{"compound": "PbMnI4", "space_group": "R-3m", "system": "+1% (0001) biaxial strain, out-of-plane dimension fixed", "method": "LDA", "largest spin moment on one atom [μB]": 4.775}
{"compound": "Li4Mn5Fe3O16", "space_group": "Cm", "method": "r2SCAN", "largest spin moment on one atom [μB]": 4.130}
{"compound": "ordered MnSe0.5Te0.5", "space_group": "P2/m", "system": "uniaxially strained by -3% along [001]", "method": "PBEsol", "largest spin moment on one atom [μB]": 4.213}
{"compound": "Li2NiW2O8", "space_group": "P-1", "system": "-1% biaxial strain in the (010) plane", "method": "LDA+U", "largest spin moment on one atom [μB]": 1.725, "measured": "Li2NiW2O8 (P-1): ordered moment = 1.8 μB (for Ni, at 1.5 K, by neutron diffraction, on a powder)"}
{"compound": "Rb3CrF6", "space_group": "I4/mmm", "method": "PBEsol", "largest spin moment on one atom [μB]": 2.798}
{"compound": "BiMnCrO6", "space_group": "P42nm", "method": "PBE+U", "largest spin moment on one atom [μB]": 3.060}
{"compound": "Nb4CoSi", "space_group": "P4/mcc", "method": "PBE", "largest spin moment on one atom [μB]": 0.000}
{"compound": "Mn2PVS6", "system": "sheet", "method": "PBE", "largest spin moment on one atom [μB]": 3.981}
{"compound": "CrVO4-III", "system": "uniaxially strained by -1% along [001]", "method": "SCAN", "largest spin moment on one atom [μB]": 2.762, "measured": "unstrained CrVO4 (CrVO4 type, Cmcm): ordered moment = 2.1 μB (for Cr, neutron diffraction)"}
{"compound": "MnNi2Cl6", "system": "ultrathin sheet", "method": "HSE06", "largest spin moment on one atom [μB]": 4.538}
{"compound": "HgCrO2", "space_group": "Pnma", "method": "r2SCAN", "largest spin moment on one atom [μB]": 2.880}
{"compound": "KLaMnO4", "space_group": "P4/nmm", "method": "r2SCAN", "largest spin moment on one atom [μB]": 2.750}
{"compound": "GdYO3", "space_group": "P3m1", "system": "using the LaYO3 cell parameters", "method": "PBE", "largest spin moment on one atom [μB]": 6.774}
{"compound": "K2NaFe2F7", "space_group": "Ccce", "method": "r2SCAN", "largest spin moment on one atom [μB]": 3.670}
{"compound": "AgPd2CrO4", "space_group": "C2/c", "method": "PBE+U", "largest spin moment on one atom [μB]": 1.940}
{"compound": "Ca2GdCo6Zn9", "space_group": "P6/mmm", "method": "PBE+U", "largest spin moment on one atom [μB]": 6.950}
{"compound": "3C-BaRuO3", "method": "HSE06", "largest spin moment on one atom [μB]": 1.348}
{"compound": "Fe2PdNi", "space_group": "P3m1", "system": "at 15 GPa", "method": "PBEsol", "remark": "doubtful: a reported test of magnetic order or of stability may not show what is said of it", "largest spin moment on one atom [μB]": 0.662}
{"compound": "Li2MnN2", "space_group": "P-3m1", "system": "uniaxially strained by -0.75% along [1-100]", "method": "PBEsol", "largest spin moment on one atom [μB]": 2.479, "energy relative to the unstrained cell [meV/atom]": 0.448, "uniaxial stress, positive in tension [GPa]": -2.361}
{"compound": "Zr2NbCo", "space_group": "I-42m", "method": "PBE", "largest spin moment on one atom [μB]": 0.000}
{"compound": "Ag2MnSe2O8", "space_group": "C2/c", "method": "r2SCAN", "largest spin moment on one atom [μB]": 4.560}
{"compound": "NaMnO2", "space_group": "P-1", "system": "at a pressure of 4.5 GPa", "method": "PBE", "largest spin moment on one atom [μB]": 3.491, "measured": "NaMnO2 (P-1) at ambient pressure: ordered moment = 2.92 μB (for Mn, neutron powder diffraction)"}
{"compound": "Li8Eu7Sn10", "space_group": "Cmmm", "method": "PBE+U", "largest spin moment on one atom [μB]": 6.750}
{"compound": "BaFe2P2O8", "space_group": "P-1", "system": "+2.4% [010] uniaxial strain, lateral dimensions fixed", "method": "r2SCAN", "largest spin moment on one atom [μB]": 3.653, "energy relative to the unstrained cell [meV/atom]": 3.623, "uniaxial stress, positive in tension [GPa]": 4.379, "measured": "unstrained BaFe2P2O8 (R-3): ordered moment = 5 μB (for Fe, powder neutron diffraction)"}